Compound	Symmetry	System	Theory	Remark	Result	experiment
NiPd	P-3m1	-	DFT (PBEsol)	without LO-TO splitting	highest optical phonon frequency at Γ 275 cm-1	-
Sn<sub>3</sub>Si	P3m1	(0001) in-plane biaxial strain of -3%	DFT (PBE)	-	average volume per atom 30.8 Å^3/atom	-
Hf<sub>7</sub>CN<sub>6</sub>	R-3m	(0001) in-plane biaxial strain of +2%	SCAN	-	density of states within about 0.4 eV of the Fermi energy 0.282 states/eV per atom	-
Mo2N	I41/amd	+1% biaxial strain in the (001) plane	DFT (r2SCAN)	-	average volume per atom 12.1 Å^3/atom	unstrained Mo2N (I41/amd): volume 11.76 Å³/atom (diffraction)
SnSSe	-	sheet	DFT (PBE)	without LO-TO splitting	highest optical phonon frequency at Γ 320 cm-1	-
KLi<sub>6</sub>BiO<sub>6</sub>	R-3m	uniaxial [1-100] strain of +0.5%	GLLB-SC	-	conduction-band effective mass 0.67 m₀	-
HfZrTi<sub>2</sub>O<sub>8</sub>	Cmm2	-	DFT (PBEsol)	-	average volume per atom 11.4 Å^3/atom	-
Cs<sub>2</sub>Te<sub>3</sub>	Cmc2<sub>1</sub>	-	DFT (PBEsol)	-	conduction-band effective mass 0.56 m₀	-
Mo<sub>2</sub>S<sub>2</sub>SeTe	P3m1	-	GW (G0W0@PBE)	-	computed E<sub>g</sub> 0.74 eV	-
CuAu-ordered copper indium selenide	-	(001) in-plane biaxial strain of -2%	DFT (PBEsol)	-	E<sub>strained</sub> − E<sub>unstrained</sub> 4.153 meV/atom; average in-plane normal stress (+ tensile, − compressive) -1.367 GPa	-
Al<sub>5</sub>BN<sub>6</sub>	P3m1	-	rSCAN	-	conduction-band effective mass 0.34 m₀	-
TaNb<sub>2</sub>C<sub>3</sub>	Immm	-	MACE-MPA-0 (machine-learned potential)	-	compression modulus 351 GPa	-